Computed values

| crystal | symmetry | system | experimental value | functional | energy of formation [eV per atom] |
|---|---|---|---|---|---|
| magnesium hafnium titanium nitride Mg4HfTi3N8 | R-3m, rhombohedral | - | - | r2SCAN+rVV10 | -1.64 |
| Ca16BiSi7O31F | Cm | - | - | PBE0 | -3.09 |
| orthorhombic silicon diselenide | - | - | formation enthalpy = -180 kJ/mol, or -0.61 eV/atom (298 K, thermochemical tables) | r2SCAN+rVV10 | -0.49 |
| gallium titanium oxide GaTi17O36 | Cmmm, orthorhombic | - | - | r²SCAN | -3.22 |
| Ca5Au2Sb | I4/mcm | - | - | r²SCAN | -0.84 |
| NaHoTi2O6 | Pm | no spin | - | r²SCAN | -3.35 |
| lutetium titanium carbide Lu3Ti13C8 | R-3m, rhombohedral | - | - | r²SCAN | -0.63 |
| GaLi2BS4 | Pc, monoclinic | - | - | HSE | -1.01 |